Task: estimate the r2SCAN result for a (110)-oriented ScAl26P27 surface (F-43m).
Answer: surface energy per unit area 1.01 J m⁻²

Task: estimate the r2SCAN+U result for Cu8CoAl15O32 (C2/m).
Answer: D_calc 4.72 g cm⁻³ and energy relative to competing phases 39 meV/atom

Task: estimate the r2SCAN result for the (10-10) surface of Cu3Mg2SbO6 (R-3c).
Answer: surface energy per unit area 1.22 J m⁻²

Task: estimate the the study of adsorption in HSE06+D4 (starting from r2SCAN's structures) result for the (210) surface of TiNiGe (Pnma).
Answer: adsorption energy of oxygen from HSE06 with the D4 dispersion correction -1.13 eV, adsorption energy of nitrogen from HSE06 with the D4 dispersion correction -1.16 eV and ΔE_N* − ΔE_O* at the HSE06-D4 level -0.03 eV

Q: What does r2SCAN give for Cu2GeSe2S (Imm2)?
A: The net spin moment is 0.00 μB per atom.

Task: estimate the r2SCAN result for FeBi2 (I4/mcm).
Answer: shear modulus 19 GPa and Young's modulus E 52 GPa

Task: estimate the a learned potential result for wurtz-stannite Ag2CdGeS4 (pair: Ag Cd).
Answer: minimum ΔE_swap for one atom pair (MLIP energies and geometries, no DFT relaxation) 0.26 eV and lowest alternative site-ordering energy with the crystal as zero, by MLIP on cells optimised with the MLIP and not DFT (smallest cells, or any cell when clearly below zero) -4 meV/atom

Task: estimate the r2SCAN+rVV10 result for SrAu5 (P6/mmm).
Answer: cell volume per atom 20.9 A^3/atom
Experiment gives it a volume of 21.10 Å³/atom (diffraction).